Calculated properties

formula; space group; system; functional; remark; result; experiment
In₆Se₃Te₂S; Cm; 2D sheet, 2 monolayers; revPBE+D3(BJ); doubtful: it includes the strain energy of another functional's geometry; cleavage energy 0.5 J/m^2; -
Mg₆LuSc; P6̄m2; neutral Mg-site vacancy (VMg) (site 2 of 2), 24-atom simulation cell; DFT (PBEsol); -; "average nearest-neighbor outward relaxation at the defect site -0.008 angstrom; largest displacement magnitude among host-lattice atoms 0.240 angstrom"; -
2H-SnS2; P-3m1; sheet, 2 layers; r2SCAN+rVV10; -; CBM effective mass 0.39 m₀; -
ScRuGe; P-62m; -; DFT-LDA; -; mean atomic volume 15 A^3/atom; -
ThCr2Si2-type LaPd₂As₂ (100); -; thickness t = 4.3 Å; DFT (PBE); -; mean density of states in a window of roughly ±0.2 eV centred on E_F 0.531 states/eV per atom; -
LiCu₃ (100); I4/mmm; thickness t = 3.6 Å; DFT (PBE); -; surface energy γ 1.0 J/m^2; -
zinc-blende CdTe; F-43m; (110) surface, 20.6 Å film; PBE0@PBE; -; E_vac − E_CBM 3.6 eV; CdTe (F-43m): electron affinity 4.28 eV
SO₆I₂; C2/c; 2D sheet, thickness 1 layer; r2SCAN+D4; -; VBM depth below vacuum 7.7 eV; -